- cubic titanium trialuminide: r2SCAN density 3.45 g/cm^3, energy above the convex hull of competing phases 33 meV/atom, cohesion energy 4.27 eV/atom, D(EF) 0.55 per eV per atom; vs experiment: TiAl3 (I4/mmm): density 3.35 g/cm³
- trigonal LaErCl6 in P-3: HSE06 (remark: 4f levels left out) calculated E_gap 5.54 eV
- BeRh2O4 in Fd-3m: HSE06 calculated direct gap Eg^dir 3.12 eV
- monoclinic monocalcium aluminate in P21/m, compare: structure: PBEsol band gap calculated with the PBEsol functional 4.76 eV
- AlB2-type uranium disilicide: PBE average volume per atom 18.0 A^3/atom; vs experiment: volume 20.08 Å³/atom (diffraction)
- Si(111) terminated with 2/3 F and 1/3 CN under +2% strain: HSE06 ionization energy 8.02 eV
- cubic NbRuBi in F-43m: r²SCAN+rVV10 calculated E_gap 0.65 eV
- trigonal KPt2Si in P-3m1: r2SCAN density 7.87 g/cm^3, cohesion energy 4.62 eV/atom, D(EF) 0.30 per eV per atom
- monoclinic Ca2Zr5N8 in C2/m: HSE06 calculated direct gap Eg^dir 0.25 eV
- monoclinic Be7Te5Se2 in C2: HSE06 calculated E_gap 2.77 eV
- Ga3InAs4 on GaAs at −0.4% strain, cation first: r²SCAN (remark: positive if it keeps its carrier in the second material) conduction-band offset ΔEc -0.232 eV
- monoclinic YGeBr2Cl3 in P21/m, (10-2) surface plane: r²SCAN+D4 ionization energy 6.91 eV
- Al2O3: the α-Al2O3(0001) surface with 1 C, 1 F, 1 O and 1 H added, structure 200db0: r2SCAN E − E_start -0.89 eV
- LaIrZn in Pnma: r2SCAN net magnetization 0.00 μ_B/atom
- cubic Sr3Ir4Sn4 in I-43m: r²SCAN+rVV10 net magnetization 0.00 μ_B/atom
- monoclinic Cs4Pt8Cd3Zn in P2/m, (100) surface plane: PBE E_surf 0.28 J m⁻²